Calculated properties

| compound | symmetry | method | remark | result | observed |
|---|---|---|---|---|---|
| rhombohedral YAlN2 (yttrium aluminum nitride) | R-3m, no. 166 | MACE-MPA-0 (machine-learned potential) | - | shear modulus (Hill average) 91.17 GPa; Young's modulus (Hill average) 235.2 GPa; elastic constant C11 323.2 GPa; elastic constant C12 142.1 GPa; elastic constant C13 82.52 GPa; elastic constant C33 419.0 GPa | - |
| SnGeC8 | R3m | SevenNet-0 (machine-learned potential) | - | shear modulus (Hill average) 148.2 GPa; Young's modulus (Hill average) 374.8 GPa; elastic constant C11 526.9 GPa; elastic constant C12 87.23 GPa; elastic constant C13 144.7 GPa; elastic constant C33 591.9 GPa | - |
| ZrVF6 | Fm-3m | DFT-PBE | - | shear modulus (Hill average) 33.80 GPa; Young's modulus (Hill average) 88.73 GPa; elastic constant C11 209.8 GPa; elastic constant C12 13.37 GPa; elastic constant C44 13.31 GPa; largest spin moment on one atom 2.591 μB | - |
| monoclinic PdNi3Ge4 (palladium nickel germanide) | Pm, no. 6 | PET-OMat-S (machine-learned potential) | - | shear modulus (Hill average) 48.37 GPa; Young's modulus (Hill average) 129.0 GPa | - |
| GaAl2N3 | P3m1 | DFT-PBE | - | shear modulus (Hill average) 113.7 GPa; Young's modulus (Hill average) 283.5 GPa; elastic constant C11 375.3 GPa; elastic constant C12 109.4 GPa; elastic constant C13 74.98 GPa | - |
| Mn2FeNi5 | Pmmm | MEAM (force field) | - | shear modulus (Hill average) 68.63 GPa; Young's modulus (Hill average) 181.7 GPa; Poisson's ratio (Hill average) 0.324; longitudinal speed of sound in a polycrystal 5.620 km/s; transverse speed of sound in a polycrystal 2.871 km/s; elastic Debye temperature 424.9 K | - |
| NaCrS2 | P-3m1 | DFT-PBEsol | - | shear modulus (Hill average) 38.46 GPa; Young's modulus (Hill average) 96.50 GPa; elastic constant C11 133.0 GPa; elastic constant C12 42.70 GPa; elastic constant C13 33.01 GPa; elastic constant C33 110.2 GPa | - |
| zinc-blende indium monophosphide | - | GFN1-xTB (tight binding) | - | shear modulus (Hill average) 26.09 GPa; Young's modulus (Hill average) 69.38 GPa; elastic constant C11 91.39 GPa; elastic constant C12 56.18 GPa; elastic constant C44 33.95 GPa; Poisson's ratio (Hill average) 0.330 | shear modulus = 36.5 GPa (zincblende, isotropic polycrystal average), Young's modulus = 86 GPa, C11 = 102.2 GPa (single crystal, 298 K), C12 = 57.6 GPa (single crystal, 298 K), C44 = 46 GPa (cubic ZnS structure), Poisson's ratio = 0.292 (isotropic average of measured elastic constants) |
| orthorhombic ordered Mg1.5Cd1.5MnO4 | Pmm2, no. 25 | SevenNet-l3i5 (machine-learned potential) | not the ground state | shear modulus (Hill average) 56.29 GPa; Young's modulus (Hill average) 148.6 GPa; Poisson's ratio (Hill average) 0.320; longitudinal speed of sound in a polycrystal 6.059 km/s; transverse speed of sound in a polycrystal 3.119 km/s; elastic Debye temperature 459.0 K | - |
| monoclinic yttrium orthoniobate | P21, no. 4 | SevenNet-l3i5 (machine-learned potential) | - | shear modulus (Hill average) 65.48 GPa; Young's modulus (Hill average) 169.7 GPa; Poisson's ratio (Hill average) 0.296; longitudinal speed of sound in a polycrystal 6.450 km/s; transverse speed of sound in a polycrystal 3.474 km/s; elastic Debye temperature 497.0 K | - |
| rock-salt zirconium(III) nitride | Fm-3m, no. 225 | PET-MAD-S 1.6 (machine-learned potential) | - | shear modulus (Hill average) 132.2 GPa; Young's modulus (Hill average) 327.6 GPa; elastic constant C11 477.9 GPa; elastic constant C12 75.13 GPa; elastic constant C44 99.06 GPa | shear modulus = 153 GPa (rock salt, average shear modulus), Young's modulus = 510 GPa (fcc), C11 = 471 GPa (295 K, neutron scattering), C12 = 88 GPa (rock salt), C44 = 138 GPa (295 K, neutron scattering) |
| TaWMo2P4 | Pmm2 | PET-OMat-S (machine-learned potential) | - | shear modulus (Hill average) 134.7 GPa; Young's modulus (Hill average) 333.2 GPa; Poisson's ratio (Hill average) 0.236; longitudinal speed of sound in a polycrystal 6.417 km/s; transverse speed of sound in a polycrystal 3.770 km/s; elastic Debye temperature 505.6 K | - |